Ba4MgTe5 [R-3m] by rev-vdW-DF2 (remark: doubtful: it includes the strain energy of another functional's geometry) → formation energy -1.60 eV atom⁻¹
SrCaPBr [R3m] by RPA@r2SCAN → formation energy -1.81 eV atom⁻¹
TiMoCN [Pmm2] by DFT-PBEsol → lowest zone-centre optic mode frequency (negative when imaginary) 224.4 cm-1, EPC constant λ 0.660, electron mean free path (EMFP) at 300 K 2.990 nm
intermetallic MgY2 [P4/mmm] by DFT-r2SCAN → mean atomic volume 29.8 Å³/atom
CsNCO [R3m] by WC → isotropic shear modulus μ (Hill approximation) 3.15 GPa, Hill Young's modulus E_H 8.82 GPa, elastic stiffness constant C11 19.87 GPa, elastic stiffness constant C12 10.32 GPa, elastic stiffness constant C13 12.61 GPa
rubidium sodium lanthanum iodide RbNa2LaI6 [R3] by r2SCAN+D3(BJ) → calculated bandgap 3.58 eV
ordered Mg0.5Zn0.5S0.5Se0.5 [P-4m2] by DFT (LDA) → calculated bandgap 1.89 eV
intermetallic HfTi2In [P4/mmm] by DFT-PBEsol → bulk modulus 115 GPa
intermetallic CaAuLi [Imm2], under 3 GPa by DFT-PBEsol → calculated bandgap 0.00 eV [experiment: CaAuLi (Pnma) at ambient pressure: band gap 0 eV (metallic, no gap)]
Mg2Nb2S7 [C2/m] by DFT-PBEsol → hole effective mass (harmonic mean over directions) 0.727 mₑ, isotropic shear modulus μ (Hill approximation) 14.12 GPa, Hill Young's modulus E_H 37.93 GPa, ν (Hill average) 0.343, longitudinal wave speed c_L in a polycrystal 4.540 km/s
zinc-blende GaAs [F-43m], +4.5% shear strain between [001] and [110] by DFT-PBEsol (remark: without LO-TO splitting) → highest Γ-point phonon frequency 268 cm-1 [experiment: unstrained GaAs (F-43m): highest zone-centre phonon 267.5 cm⁻¹ (zone-centre TO phonon)]
Na2AgPO4 [I-42m] by PET-MAD-S 1.6 (machine-learned potential) → mean atomic volume 13.6 Å³/atom
Ca2HgNAs [P4/mmm], same cell size and shape as Ca2HgNSb by DFT-PBEsol (remark: without LO-TO splitting) → highest Γ-point phonon frequency 402 cm-1
SiO2 [I-42d], +1% strain applied along the [110] axis by DFT-r2SCAN → calculated min. direct gap 6.518 eV [experiment: unstrained SiO2 (P42/mnm): optical gap 8.75 eV (single crystal, 290 K, optical absorption threshold)]
Ta3Co2Rh3 [Cmmm] by DFT (LDA) → calculated bandgap 0.00 eV
strontium scandium gold oxide Sr2ScAuO6 [Fm-3m] by DFT-PBEsol (remark: doubtful) → hole effective mass (harmonic mean over directions) 2.136 mₑ